DFT results

Measurements on K (bcc, Im-3m) find a shear modulus of 1.3 GPa and a Young's modulus of 3.6 GPa. According to GGA-PBEsol, hcp K (P63/mmc) has a mean density of states in a window of roughly ±0.2 eV centred on EF of 0.738 states/eV per atom, a Voigt–Reuss–Hill shear modulus of 1.44 GPa, a Young's modulus (Voigt–Reuss–Hill average) of 3.82 GPa, a single-crystal elastic constant C11 of 6.20 GPa, a single-crystal elastic constant C12 of 3.57 GPa and a single-crystal elastic constant C13 of 1.70 GPa.
Experiment gives unstrained Cu2O (Pn-3m) a volume of 12.96 Å³/atom (diffraction). At the GGA-PBEsol level, Cu2O (Pn-3m) (+1.5% uniaxial strain along [110]) shows a V/N of 12.8 Å³/atom.